| Formula | Symmetry | Case | Method | V/N [Å³/atom] | experiment |
|---|---|---|---|---|---|
| Sr4Au3Sb | I4/mmm | (001) biaxial strain, ε = +1% | HSE12s+SOC | 30.0 | - |
| Ni3Al | I4/mmm | - | SevenNet-0 (machine-learned potential) | 11.3 | - |
| Hg3ZnS2Se2 | P3m1 | - | PET-MAD-S 1.6 (machine-learned potential) | 26.1 | - |
| Cs2KIrO6 | Fm-3m | - | PBEsol | 17.8 | - |
| γ-GaSe | R3m | under 1.5 GPa | rev-vdW-DF2 | 23.7 | GaSe (P63/mmc) at ambient pressure: volume = 24.13 Å³/atom (diffraction) |
| BeCd5S2Te4 | P3m1 | - | HSE06 | 29.8 | - |
| RbCrSe2O8 | P-3 | - | r2SCAN | 15.2 | - |
| MgCN2 | R-3m | ε_[0001] = -1%, uniaxial | vdW-DF-cx | 11.1 | - |
| ZnGaSnAs3 | Imm2 | - | BEEF-vdW | 26.1 | - |
| FeIr4Al3 | P4/mmm | - | HSE06 | 13.4 | - |
| Mg5PbSSe5 | R3 | - | PBEsol | 27.0 | - |
| TaCo | Pmma | - | PET-OMat-S (machine-learned potential) | 14.2 | - |
| rocksalt ZnO | Fm-3m | ε_[111] = -1.5%, uniaxial | PBEsol+D3(BJ) | 9.5 | unstrained ZnO (P63mc): volume = 11.90 Å³/atom (293 K, diffraction) |
| zeta′-Au5Sn | - | (0001) biaxial strain, ε = -1.5% | r2SCAN | 18.2 | unstrained Au5Sn (R32): volume = 17.88 Å³/atom (diffraction) |
| ZnSiO3 | Ibam | ε_[001] = +1%, uniaxial | PET-OMat-S (machine-learned potential) | 14.4 | unstrained ZnSiO3 (C2/c): volume = 11.05 Å³/atom (diffraction) |
| ordered BCl1.5I1.5 | P-6 | under 1 GPa | r2SCAN+D3(BJ) | 31.1 | - |